DFT results

According to SevenNet-0 (machine-learned potential), PbSrRu2O6 in P4mm has a lowest optical-branch frequency at the BZ center (negative for an imaginary mode) of -93.08 cm^-1.

At the PBEsol level, Sb2POI in No. 129 (remark: doubtful) shows a density of states N(E) averaged over approximately EF ± 0.2 eV of 0.083 states/eV per atom.

According to PET-OMAD-S+D3(BJ) (machine-learned potential), In3GaS6 in R3 (-0.75% uniaxial strain along [11-20]) has a strain energy of 0.309 meV atom⁻¹ and a longitudinal stress in uniaxial tension (+) or compression (−) of -0.658 GPa.

At the SevenNet-0 (machine-learned potential) level, BFN in No. 38 ((001) biaxial strain, ε = +0.8%) shows a strain energy of 1.360 meV atom⁻¹ and a mean in-plane normal stress in the tension-positive convention of 1.918 GPa.

In experiments on Fe3Si (Fm-3m), the ordered moment is 2.4 μB (for Fe). At the LDA level, gupeiite (triiron silicide) shows a density of states N(E) averaged over approximately EF ± 0.2 eV of 0.688 states/eV per atom, an average Fermi velocity of 2.880 10⁵ m/s, a spin polarization near EF of -21.66 % and a maximum local spin moment of 2.618 μ_B.

At the rVV10 level, Sn2SSe in Pmc21 shows a cell volume per atom of 27.5 Å³/atom.

According to PBEsol, Ba2CaReS6 in No. 87 ([001] axis strained uniaxially by -2%) has a density of states N(E) averaged over approximately EF ± 0.2 eV of 0.482 states/eV per atom, a strain energy of 2.394 meV atom⁻¹ and a longitudinal stress in uniaxial tension (+) or compression (−) of -1.636 GPa.

At the r2SCAN level, CuNi in P4/mmm (remark: doubtful: it includes the strain energy of another functional's geometry) shows a formation energy from the elements of 0.02 eV atom⁻¹.

At the PBE level, HfAlN in No. 157 shows a ρ of 9.046 g/cm3, a nearest-neighbor distance averaged over all atoms of 2.120 Å, a unit-cell parameter a of 5.307 Å, a length of lattice vector c of 4.955 Å and a mean bond length between the Hf site and its 3 nearest neighbours of 2.309 Å.

According to PET-OMat-S (machine-learned potential), AgTaW2 in Cmm2 has a lowest optical-branch frequency at the BZ center (negative for an imaginary mode) of 26.00 cm^-1.

Experiment gives KBr (cubic, Fm-3m) a Young's modulus of 26.9 GPa (single crystal). Experiment gives KBr (rocksalt, Fm-3m) a shear modulus of 7.2 GPa. At the PBEsol level, KBr in Pm-3m shows a hole conductivity effective mass (directional harmonic mean) of 1.021 m_0, a GH of 9.74 GPa, an isotropic Young's modulus in the Voigt–Reuss–Hill (VRH) scheme of 24.89 GPa, an elastic constant C11 of 44.57 GPa and an elastic constant C12 of 5.74 GPa.

At the PET-OMAD-S (machine-learned potential) level, wurtzite aluminum nitride (ε = +2.4% along [11-20], all other strain components zero) shows a strain energy of 6.660 meV atom⁻¹ and a longitudinal stress in uniaxial tension (+) or compression (−) of 8.299 GPa.

According to PBE, YMn2O4 in No. 88 (remark: not the ground state) has a maximum local spin moment of 2.847 μ_B and a relative total energy (C2/c phase taken as zero) of -127.4 meV atom⁻¹.

According to PBE, CuPt-ordered InGaAs2 in R3m (+1% biaxial strain in the (0001) plane) has an out-of-plane strain normal to (0001) of -0.486 %.

According to rev-vdW-DF2, Ge2BiSbS5 in No. 160 ([0001] axis strained uniaxially by +1.6%) has an avg. transverse strain εT of -0.294 %.

According to SCAN, WMoC in No. 30 ([100] axis strained uniaxially by +3%) has a density of states N(E) averaged over approximately EF ± 0.4 eV of 0.494 states/eV per atom.